tetragonal TiMoPt4Ag2 (P-4m2) by HISS → calculated band gap 0.00 eV
rhombohedral NbPtS2Se2 (R3m), 3 GPa by HSE06 → calculated band gap 0.00 eV
orthorhombic magnesium silicide (Mg2Si) (Pnma), +1.6% uniaxial deformation along [001] by HSE06 → calculated band gap 0.00 eV [experimental value: unstrained Mg2Si (antifluorite, Fm-3m): band gap = 0.77 eV (0 K, indirect)]
tetragonal TiCoNi2 (P4/mmm), under biaxial strain of +2% in the (001) plane, other dimensions fixed by PBEsol+DMFT → calculated band gap 0.00 eV
hexagonal Li2Ba2SbBi (P-6m2) by HSE06 → calculated band gap 1.20 eV
SiAs2O7 (P63/m) by HSE06 → calculated band gap 5.34 eV
rhombohedral BaPdC2O6 (R-3m) by r2SCAN-L → calculated band gap 0.00 eV
B1 barium sulfide, (111)-plane biaxial strain: +2.4% by QSGW → calculated band gap 4.11 eV [experimental value: unstrained BaS (rock salt, Fm-3m): band gap = 3.8 eV]
LaPtGa3 (I4mm) by MS-B86bl → calculated band gap 0.00 eV
tetragonal SmIn2O4Cl (P4/mmm), same cell size and shape as SmBi2O4Cl by PBEsol → calculated band gap 0.00 eV
cubic manganese disulfide (MnS2) (Fd-3m) by LDA (VWN) → calculated band gap 0.00 eV [experimental value: MnS2 (Pa-3): band gap = 2.0 eV (approximate value quoted from Zhou et al.)]
InGaSSe (P63mc) by PBE0 → calculated band gap 2.18 eV